At the r2SCAN meta-GGA level, Zr7Pt10 (Cmce) shows a density of 13.97 g/cc, a decomposition energy (negative if stable) of -12 meV/atom, a cohesive energy E_c of 6.87 eV/atom and a N(E_F) of 0.56 per eV per atom.
At the r2SCAN meta-GGA level, NaCa4B3N6 (Im-3m) shows a computed minimum direct band gap of 3.30 eV.
At the r2SCAN meta-GGA level, ScCoC2(0 0 1) surface (P4/nmm) (remark: on (001), with the saddle 0.01 eV below the gas) shows a r2SCAN activation energy for NH3 dissociation from the gas phase of 0.00 eV.
According to HSE06 hybrid DFT, gamma-CuI (F-43m) has a computed minimum direct band gap of 2.67 eV. When CuI (F-43m) is measured, the band gap is 2.95 eV (298 K).
According to r2SCAN meta-GGA, interstitial H in MgNi2Sn (Fm-3m) has a H–host binding energy for a single guest atom of -0.42 eV, a ΔV_rel(H_i) of 4.2 Å³ and a change in total magnetic moment of the cell on adding one H atom of 0.00 Bohr magnetons.
According to r2SCAN meta-GGA, Hf8C4N3 (C2/m) has a mean atomic volume of 13 A^3/atom.
At the QSGW level, InTeS (P21/c) shows a computed band-gap energy of 0.9 eV.
According to r2SCAN meta-GGA, the (101) surface of Ca15MgGe16N32 (I-4) (remark: perhaps lowered by a distortion) has a γ_surf of 1.7 J/m2.
At the r2SCAN+U level, MgNiSi2O6 (C2/c) shows a shear modulus μ of 64 GPa and a modulus of elasticity of 165 GPa.
According to r2SCAN meta-GGA, Co2Al3 (I4/mmm) has a shear modulus μ of 101 GPa and a modulus of elasticity of 250 GPa.
At the r2SCAN meta-GGA level, CaSc2Rh3 (P4/mmm) shows a mean atomic volume of 18 A^3/atom.
According to r2SCAN+U, MnB2O4 (Pbcn) has a density of 3.27 g/cc and a decomposition energy (negative if stable) of 50 meV/atom.
At the HSE06 hybrid DFT level, chalcopyrite AgAlS2 (I-42d) shows a computed minimum direct band gap of 3.16 eV, a computed E_g^SOC of 3.13 eV, a density of 3.86 g/cc and a decomposition energy (negative if stable) of -93 meV/atom. Measurements on it find a band gap of 3.19 eV (single crystal, 300 K, thermoreflectance), a band gap of 3.13 eV (single crystal, room-temperature gap) and a density of 3.94 g/cm³ (chalcopyrite).
At the r2SCAN meta-GGA level, KSmO2 (R-3m) shows a mean atomic volume of 17 A^3/atom.
According to r2SCAN meta-GGA, FePd2Pt2 (I4/mmm) (remark: the magnetic order is undecided) has a max. atomic moment of 3.36 Bohr magnetons, a magnetization of 0.00 T, an unsigned degree of spin polarisation at E_F of 0.00 % and a min(E_non-FM) − E_FM of -1 meV per magnetic atom.
According to r2SCAN+rVV10, NaCuZrSe3 (Pnma) has a magnetization M of 0.0 μB per atom.
At the r2SCAN meta-GGA level, ThZr3N (Pmn2_1) shows a magnetization M of 0.0 μB per atom.
At the the study of a defect (r2SCAN+rVV10, against HSE06's band edges) level, the Si_S defect in Ge2SeS (Pmc2_1) shows a ΔE_f of the defect at midgap under optimal growth conditions for its formation of 2.82 eV.
At the optB86b-vdW level, HfGe7F32 (I-43m) (treated as non-magnetic) shows a mean atomic volume of 16 A^3/atom.
According to DFT (PBEsol), Mg6Ir (Cmcm) has a computed band-gap energy of 0.0 eV.
According to r2SCAN+rVV10, Pb2CdTeO6 (C2/c) has a mean atomic volume of 14 A^3/atom.
According to r2SCAN meta-GGA, the (20-21) surface of ScCo6As4 (P-6m2) (remark: on the CoAs side of (20−21), next to Co and Sc) has a r2SCAN N2* dissociation barrier of 1.73 eV, a r2SCAN activation energy for N2 dissociation from the gas phase of 0.85 eV, a r2SCAN dissociative adsorption energy of N2 (adjacent fragments) of -0.90 eV and a N2 dissociation TS energy (r2SCAN) of 0.845 eV.
According to r2SCAN meta-GGA, NaCuO (I4/mmm) has a mean atomic volume of 15 A^3/atom. In experiments on NaCuO (I4/mmm), the volume is 15.27 Å³/atom (diffraction).
According to r2SCAN meta-GGA, CdPt2Se3 (P-3m1) has a density of 9.67 g/cc, a decomposition energy (negative if stable) of 15 meV/atom, a cohesive energy E_c of 3.84 eV/atom and a N(E_F) of 0.11 per eV per atom.